With SevenNet-l3i5 (machine-learned potential), we obtain for orthorhombic ordered Ge0.25Si0.75O2 (Immm, orthorhombic) a volume of 8.4 Å^3/atom.

Calculations on monoclinic Nb2ZrRe (P2/m, monoclinic) with DFT-PBEsol yield a volume of 17.4 Å^3/atom.

Measurements on HfO2 (P21/c) find a volume of 11.53 Å³/atom (diffraction). With SCAN, we obtain for polar orthorhombic HfO2 (Pca2_1, orthorhombic) a volume of 10.9 Å^3/atom.

Calculations on trigonal PbCdTe2 (P3m1, trigonal) with PET-OMAD-S+D3(BJ) (machine-learned potential) yield a volume of 38.2 Å^3/atom.

With PET-OMAD-S (machine-learned potential), we obtain for Ba3ZrTi2O9 (Cmmm) (+1.6% uniaxial strain along [100]) a volume of 13.4 Å^3/atom.

With r2SCAN+D3(BJ), we obtain for monoclinic Li4MgZnSiGeO8 (Pm, monoclinic) (at 1.5 GPa) a volume of 10.1 Å^3/atom.

Calculations on tetragonal HfZr2TiO8 (P-42m, tetragonal) (at 7.5 GPa) with PET-OMAD-S (machine-learned potential) yield a volume of 10.3 Å^3/atom.

Calculations on monoclinic Ga2Al2SbAs3 (Cm, monoclinic) ((010) biaxial strain, ε = +0.75%) with MACE-MPA-0 (machine-learned potential) yield a volume of 25.1 Å^3/atom.

Calculations on zinc-blende AlP with DFT-PBE yield a volume of 20.9 Å^3/atom.

With SevenNet-0 (machine-learned potential), we obtain for monoclinic TaNbV2O10 (Pm, monoclinic) a volume of 13.5 Å^3/atom.

With DFT-PBEsol, we obtain for rhombohedral Hf7CN6 (R-3m, rhombohedral) ((0001) biaxial strain, ε = -2%) a volume of 11.2 Å^3/atom.

Experimentally, MnCO3 (R-3c) has a volume of 10.29 Å³/atom (295 K, diffraction). Calculations on rhodochrosite (MnCO3) (R-3c, rhombohedral) with DFT-r2SCAN (remark: not the ground state) yield a volume of 10.4 Å^3/atom.

Calculations on hexagonal AsTe (P6_3/mmc, hexagonal) (initialized in the NiAs-type phase) with r2SCAN+D3(BJ) yield a volume of 25.3 Å^3/atom.

Calculations on Ga2TeSe (R3m) with revPBE+D3(BJ) yield a volume of 27.5 Å^3/atom.

Calculations on NiFe5Pt2 (Cmmm) with MACE-MPA-0 (machine-learned potential) yield a volume of 13.0 Å^3/atom.

Experiment gives PtGe (Pnma) a volume of 16.14 Å³/atom (diffraction). Calculations on cubic PtGe (F-43m, cubic) with r2SCAN+rVV10 yield a volume of 21.3 Å^3/atom.

With TPSS, we obtain for hexagonal PtAg (P6_3/mmc, hexagonal) a volume of 16.0 Å^3/atom.

With DFT-PBE, we obtain for tetragonal Pb2HfTiO6 (P4mm, tetragonal) ((100) biaxial strain, ε = -1.5%) a volume of 13.6 Å^3/atom.

With DFT-PBEsol, we obtain for PbGeCSi (Pm) (+1.5% biaxial strain in the (001) plane) a volume of 21.8 Å^3/atom.

Calculations on C14 HfCr2 with DFT-PBEsol yield a volume of 14.3 Å^3/atom.

With DFT-PBEsol, we obtain for tetragonal LaMnZn2 (P4/mmm, tetragonal) ((001)-layered antiferromagnetic order) a volume of 18.4 Å^3/atom.

Calculations on hexagonal W3VS8 (P-6m2, hexagonal) with PBE+D3(BJ) yield a volume of 17.2 Å^3/atom.

With PET-OMAD-S (machine-learned potential), we obtain for monoclinic PbSi3C2Ge2 (Cm, monoclinic) a volume of 16.5 Å^3/atom.

As measured, unstrained Pt3Zn (Pm-3m) has a volume of 14.75 Å³/atom (diffraction). Calculations on L12 Pt3Zn (under uniaxial strain of +2% in the [001] direction) with DFT-PBE yield a volume of 15.3 Å^3/atom.